We ran GGA-PBE on BiRuLa2O6 (R3, No. 146) (under an applied pressure of 2.5 GPa) and found that its net magnetic moment μ is 0.10 Bohr magnetons per atom. When Ni6MnO8 (R-3m, No. 166) is calculated with PBEsol+U, the net magnetic moment μ is 0.20 Bohr magnetons per atom. When Mn3Co3Ga2 (P-4m2, No. 115) is calculated with GGA-PBE, the net magnetic moment μ is 1.35 Bohr magnetons per atom. We ran GGA-PBEsol on MnFeNi2 (Pmmm, No. 47) and found that its net magnetic moment μ is 1.83 Bohr magnetons per atom. When ZrCo3B2 (P6/mmm, No. 191) (same cell size and shape as GdCo3B2) is calculated with GGA-PBEsol, the net magnetic moment μ is 0.00 Bohr magnetons per atom. We ran DFT-LDA on MnFe2Al (I4/mmm, No. 139) (ε_biax = +1.5% in the (100) plane) and found that its net magnetic moment μ is 0.00 Bohr magnetons per atom. Experimentally, unstrained MnFe2Al (Fm-3m) has a saturation moment per atom of 0.3425 μB (2 K, spontaneous magnetization). When MnSnTa2O8 (C2/m, No. 12) (ε_biax = +1.6% in the (100) plane) is calculated with GGA-PBEsol, the net magnetic moment μ is 0.42 Bohr magnetons per atom. We ran SCAN on LaMnSi2 (Cmcm, No. 63) (ε_biax = -3% in the (100) plane) and found that its net magnetic moment μ is 0.49 Bohr magnetons per atom. Measurements on unstrained LaMnSi2 (Cmcm) find a saturation moment per atom of 0.45 μB (powder, 4.2 K, magnetisation extrapolated to infinite field). We ran WC on Pt3Fe2Ni5 (P4/mmm, No. 123) and found that its net magnetic moment μ is 0.94 Bohr magnetons per atom. When LiMnSnO4 (Pmc2_1, No. 26) (collinear AFM, moments changing sign from one (001) plane to the next) is calculated with GGA-PBEsol, the net magnetic moment μ is 0.00 Bohr magnetons per atom. We ran r²SCAN on tetramanganese nitride (Pm-3m, No. 221) and found that its net magnetic moment μ is 2.18 Bohr magnetons per atom. As measured, Mn4N (Pm-3m) has a saturation moment per atom of 0.24 μB (net moment per unit cell of Mn4N). We ran r2SCAN+D4 on CuGaO2 (P3m1) and found that its net magnetic moment μ is 0.06 Bohr magnetons per atom. We ran GGA-PBE on a 2D sheet of MnFeP2Se6 and found that its net magnetic moment μ is 0.50 Bohr magnetons per atom. We ran SCAN on cubic europium titanate and found that its net magnetic moment μ is 1.39 Bohr magnetons per atom. Experiment gives EuTiO3 (I4/mcm) a saturation moment per atom of 1.386 μB (powder, in a saturating field, 1.3 K, saturation magnetisation above 1.4 T). We ran r²SCAN on a 2D sheet of CoPd5Cl2 and found that its net magnetic moment μ is 0.59 Bohr magnetons per atom. When Sr3Ru2SnO9 (P4/mmm, No. 123) (ε_biax = +1% in the (110) plane) is calculated with GGA-PBE, the net magnetic moment μ is 0.28 Bohr magnetons per atom.